DFT results

LiGaS2 in P3m1 by r2SCAN+rVV10 => depth of the hole polaron level 1.20 eV, EST (hole) 0.25 eV
Ti2Be2C3 (01-18) in R-3m, No. 166 by r²SCAN => WF 4.45 eV
LiZn2Ta2F15 in P2/c, No. 13 by r²SCAN => density 4.88 g cm⁻³, E_hull (compound itself excluded from the hull) 33 meV per atom, E_coh per atom 4.87 eV/atom
NaCa3TaO6 in R-3c, No. 167 by r²SCAN => formation energy per atom -3.07 eV/atom
LiBaAl3N4 in P-1 by r2SCAN+rVV10 => net magnetic moment μ 0.00 μ_B/atom
KGdCuWO6 in P21/m by HSE06 => volume 13.4 A^3/atom
TaO(PO4) in Pnma, No. 62 by r²SCAN => volume 12.7 A^3/atom; vs experimental value: TaO(PO4) (P21/c): volume 14.08 Å³/atom (diffraction)
Rb2Zn2BeSe4 in Ibam by HSE06 => theoretical minimum direct energy gap 3.35 eV, density 4.45 g cm⁻³, E_hull (compound itself excluded from the hull) 8 meV per atom
CeMn26Co27 in Pm-3m by r²SCAN => net magnetic moment μ 2.06 μ_B/atom
Zn2Sb6Te4Se5S2 in P-3m1, No. 164 by r2SCAN+rVV10 => density 5.79 g cm⁻³, E_hull (compound itself excluded from the hull) 53 meV per atom, E_coh per atom 2.95 eV/atom
Mg7Cd8Zn16SnTe32 in Cm, No. 8 by HSEsol => volume 30.7 A^3/atom
NaCu2Mn2V3O12 in C2/c, No. 15 by r²SCAN => density 4.16 g cm⁻³, E_hull (compound itself excluded from the hull) 3 meV per atom, E_coh per atom 5.29 eV/atom
FeNiSi2 in P21 by r²SCAN (remark: the magnetic order is undecided) => net magnetic moment μ 0.00 μ_B/atom
Co9Ru9InGaAl16 in Pmmm, No. 47 by r²SCAN => volume 12.6 A^3/atom
NaBa2Sr2SiS4 in P-42m by r²SCAN => volume 29.6 A^3/atom
Zr15Ag2Hg2Sb in R-3m, neutral Hg vacancy by r2SCAN+rVV10 => change in total supercell magnetisation on introducing a vacancy 0.00 μ_B